Calculations on ScSbO4 in #82 with DFT (PBEsol) yield a static ε_r of 4.7.
With r2SCAN meta-GGA, we obtain for ZrHf3Si4 in #36 (Cmc21-type order, 40% pairs of dissimilar atoms) a calculated energy band gap of 0.00 eV.
With DFT (PBE), we obtain for CuGaAl in #69 (biaxial ε_∥ = +1.5%, (001) plane) a density of states N(E) averaged over approximately E_F ± 0.2 eV of 0.339 states/eV per atom.
Calculations on HfSnS3Se in P3m1 (-1.2% uniaxial strain along [1-100]) with rev-vdW-DF2 (remark: doubtful) yield a CBM effective mass of 0.44 m_0.
Calculations on Cs2KCoF5 in #127 with PBE+U yield a magnetic moment per atom of 0.33 μ_B/atom.
Calculations on SnGe2Si3N8 in #6 with DFT (PBE) (remark: doubtful) yield a harmonic mean of the directional hole effective masses of 1.907 m_0.
Calculations on GaB3SbAs3 in #46 with PBE+D3(BJ) (remark: doubtful: it includes the strain energy of another functional's geometry) yield a heat of formation of 0.23 eV atom⁻¹.
Calculations on ErNbMo2 in #10 with r2SCAN meta-GGA (remark: doubtful: it includes the strain energy of another functional's geometry) yield a heat of formation of 0.28 eV atom⁻¹.
Calculations on TaNbN2 in #51 ([010] axis strained uniaxially by -1%) with r2SCAN meta-GGA yield a lattice parameter a of 5.618 angstrom, a cell parameter along the b axis of 2.932 angstrom, a lattice constant c of 5.147 angstrom, a density ρ of 11.83 g cm⁻³, a mean nearest-neighbor separation of 2.206 angstrom and a shortest bond length from Ta to its first coordination sphere of 2.208 angstrom.
In the lab, Cu2MnSnS4 (I-42m) shows a saturation moment per atom of 0.5875 μB (in a saturating field, 1.4 K, vibrating-sample magnetometry). With HSEsol, we obtain for stannite Cu2MnSnS4 in I-42m a magnetic moment per atom of 0.62 μ_B/atom.
Calculations on GaAl3Sb4 in #9 with DFT (PBEsol) yield a CBM effective mass of 0.08 m_0.
With HSE06@PBE, we obtain for CdAl2GeO6 in #146 a calculated energy band gap of 4.19 eV.